{"formula": "SrC2N2Se2", "sg": "C2/c, #15", "case": "in the unit cell of SrC2N2S2", "xc": "DFT (r2SCAN)", "mean electron mass [m_e]": 1.40}
{"formula": "ordered Mo0.5W0.5S2", "case": "2D sheet, +4.5% in-plane uniaxial strain perpendicular to the shortest lattice vector", "xc": "DFT-PBE", "lattice constant a [Å]": 3.156, "lattice constant b [Å]": 5.767, "mean distance to the nearest neighbour [Å]": 2.416, "height between the outermost atoms [Å]": 3.097, "shortest distance from S to its first shell of neighbours [Å]": 2.415, "longest distance from S to its first shell of neighbours [Å]": 2.466}
{"formula": "Ta3Co3GeSi2", "sg": "P-6, #174", "xc": "AM05", "density of states within about 0.2 eV of the Fermi level [states/eV per atom]": 0.778}
{"formula": "half-Heusler yttrium palladium bismuthide", "case": "+1% [110] uniaxial strain", "xc": "DFT-PBE", "density [g/cm³]": 8.808, "mean distance to the nearest neighbour [Å]": 2.906, "shortest distance from Bi to its first shell of neighbours [Å]": 2.906, "longest distance from Bi to its first shell of neighbours [Å]": 2.923, "mean transverse strain [%]": -0.286}
{"formula": "Ti4Nb4C5", "sg": "Cm", "xc": "PET-OMat-S (machine-learned potential)", "shear modulus (Hill average) [GPa]": 96.63, "Young's modulus (Hill average) [GPa]": 248.3}
{"formula": "SrSnO3 (strontium tin oxide)", "sg": "Pm-3m, #221", "case": "in the unit cell of SrTiO3", "xc": "DFT-PBEsol", "lowest optical phonon at the zone centre (negative if imaginary) [cm⁻¹]": 132.1, "mean electronic relative permittivity": 3.956, "long-wavelength refractive index (mean over directions)": 1.989, "birefringence (extraordinary less ordinary index)": 0.000}
{"formula": "Bi3SbTe6", "case": "2D sheet, isotropic in-plane strain of +3.2%", "xc": "DFT-PBEsol", "computed band gap [eV]": 0.53}
{"formula": "Ti2SnO6", "sg": "C2, #5", "xc": "DFT-PBEsol", "mean distance from the Ti site to its 4 nearest neighbours [Å]": 1.806}
{"formula": "BaPbAl4Te8", "sg": "P422, #89", "case": "biaxially strained by -3% in the (001) plane", "xc": "SevenNet-l3i5 (machine-learned potential)", "volume [Å³/atom]": 33.3}
{"formula": "Zr2NbN3", "sg": "P-6, #174", "xc": "SevenNet-0 (machine-learned potential)", "volume [Å³/atom]": 12.8}
{"formula": "Tl2Ga2SbBi3", "sg": "Pm, #6", "xc": "WC", "density of states within about 0.2 eV of the Fermi level [states/eV per atom]": 0.481}
{"formula": "orthorhombic indium(II) sulfide", "case": "applied [100]–[001] shear of +1.5%", "lab value": "unstrained InS (Pnnm): band gap = 1.9 eV (single crystal, 300 K, optical measurements)", "xc": "PW91", "computed band gap [eV]": 0.89}
{"formula": "ordered Mo0.75W0.25S2", "sg": "Imm2, #44", "xc": "PBE+D3(BJ)", "energy of formation [eV/atom]": -0.99}
{"formula": "ordered Si0.5Ge0.5", "sg": "P6_3/mmc, #194", "case": "ε = +2.4% along [11-20], all other strain components zero", "xc": "PET-OMat-S (machine-learned potential)", "energy relative to the unstrained cell [meV/atom]": 5.442, "uniaxial stress, positive in tension [GPa]": 3.258}
{"formula": "TiSSe", "sg": "P3m1, #156", "xc": "DFT (LDA)", "remark": "doubtful: it includes the strain energy of another functional's geometry", "energy of formation [eV/atom]": -1.39}
{"formula": "MgHfSi2O7", "sg": "C2, #5", "xc": "DFT-PBE", "bulk modulus [GPa]": 141}